Computed values

Compound, Symmetry, System, Theory, Remark, Result, measured
EuPt4Tl2In2, No. 194, -, PBE+U, -, volume 22.1 A^3/atom, -
Al3B2P2As3, R3m, -, MACE-MPA-0 (machine-learned potential), -, lowest zone-center optical phonon frequency (negative if imaginary) 49.20 cm⁻¹, -
SrZnHf2O6, No. 123, -, DFT-PBE, -, calculated E_g 0.45 eV, -
Pb2HfTiO6, No. 25, +0.8% biaxial strain in the (001) plane, MS2, -, calculated E_g 2.46 eV, -
Hf5SiN8, R-3m, -, PET-OMat-S (machine-learned potential), -, volume 12.5 A^3/atom, -
α-LiAlO2, -, +2% biaxial strain in the (0001) plane, SevenNet-0 (machine-learned potential), -, E_strain 8.327 meV per atom; mean biaxial stress (tension positive) 7.707 GPa, -
TaNbCo4, R-3m, -1% uniaxial strain along [1-100], DFT-PBEsol, -, volume 12.1 A^3/atom, -
GeTe, P63mc, -, DFT-r2SCAN, -, volume 34.5 A^3/atom, GeTe (Fm-3m): volume 27.27 Å³/atom (diffraction)
ScAl2N3, P63mc, on the lattice of GaAl2N3, DFT-r2SCAN, without LO-TO splitting, ω_max(Γ) 912 cm⁻¹, -
GaAl2AsSb2, No. 156, -, DFT (LDA), -, formation enthalpy -0.22 eV per atom, -
zinc blende MgTe, -, -, BLYP, without LO-TO splitting, ω_max(Γ) 232 cm⁻¹, "MgTe (phase not stated): zone-centre TO phonon 235 cm⁻¹ (300 K, Raman spectroscopy)"
alpha-Si3N4, -, "-3% biaxial strain in the (0001) plane, other dimensions held", DFT-PBEsol, -, average nearest-neighbor distance 1.708 Å; shortest Si–X distance (X in the first shell) 1.700 Å; maximum distance from Si to its first-shell neighbors 1.730 Å, -